Calculated properties

trigonal YScBN3 [No. 156]
functional: DFT-r2SCAN
remark: without LO-TO splitting
top zone-centre optical mode: 727 1/cm

monoclinic CaVAsO6 [No. 8]
functional: PET-OMat-S (machine-learned potential)
remark: without LO-TO splitting
top zone-centre optical mode: 957 1/cm

epsilon-In2S3
functional: revPBE+D3(BJ)
remark: without LO-TO splitting
top zone-centre optical mode: 353 1/cm
observed: In2S3 (beta, I41/amd): highest zone-centre phonon = 368 cm⁻¹ (300 K, Raman)

SnSi3 [R3m], -1.5% uniaxial strain along [0001]
functional: RPBE
remark: without LO-TO splitting
top zone-centre optical mode: 468 1/cm

trigonal Pt3Ni4Ge3Si [No. 156]
functional: MACE-MPA-0 (machine-learned potential)
remark: without LO-TO splitting
top zone-centre optical mode: 329 1/cm

Cu3Au-type TiPt3
functional: DFT-PBEsol
remark: without LO-TO splitting
top zone-centre optical mode: 178 1/cm

tetragonal ScInN2 [No. 123], applied [100]–[001] shear of +3.38%
functional: MACE-MPA-0 (machine-learned potential)
remark: without LO-TO splitting
top zone-centre optical mode: 466 1/cm

ScGeGaTe4 [I-4m2]
functional: PET-MAD-S 1.6 (machine-learned potential)
remark: without LO-TO splitting
top zone-centre optical mode: 189 1/cm